DFT results

In the lab, CsPbF3 (Pm-3m) shows a volume of 22.12 Å³/atom (diffraction). Within PET-OMAD-S+D3(BJ) (machine-learned potential), cubic perovskite CsPbF3 is found to have an atomic volume of 21.8 Å3/atom. Within CHGNet 0.3.0 (machine-learned potential), LaRu2P2 (No. 139) is found to have an atomic volume of 17.9 Å3/atom. Within DFT (r2SCAN), Au2CoSn (No. 225) is found to have an atomic volume of 17.6 Å3/atom. When CdTe (F-43m) is measured, the volume is 34.01 Å³/atom (diffraction). rock-salt CdTe (Fm-3m) was studied in PET-OMAD-S (machine-learned potential), where its atomic volume equals 26.9 Å3/atom. La2PbSnO6 (R-3) (-1.2% uniaxial strain along [11-20]) was studied in DFT-PBE, where its atomic volume equals 16.5 Å3/atom. Pb3Ti2SnO9 (P4mm) (-1% biaxial strain in the (100) plane) was studied in DFT-PBEsol, where its atomic volume equals 12.7 Å3/atom. Within PET-OMAD-S (machine-learned potential), V8CP (P4/mmm) (at 6 GPa) is found to have an atomic volume of 13.2 Å3/atom. Within DFT-PBE, Y2ScAlO6 (No. 187) (+0.5% (0001) biaxial strain) is found to have an atomic volume of 13.0 Å3/atom. Experiment gives unstrained BN (F-43m) a volume of 5.91 Å³/atom (diffraction). Within MACE-MPA-0 (machine-learned potential), w-BN (under uniaxial strain of +0.5% in the [0001] direction) is found to have an atomic volume of 5.9 Å3/atom. SnGe3S4 (Pm) (-1% uniaxial strain along [100]) was studied in DFT-PBEsol, where its atomic volume equals 20.6 Å3/atom. half-Heusler HfPtGe was studied in DFT-PBE, where its atomic volume equals 19.7 Å3/atom. B20 RuGe (No. 198) (under uniaxial strain of -3% in the [110] direction) was studied in PET-MAD-S 1.6 (machine-learned potential), where its atomic volume equals 14.3 Å3/atom.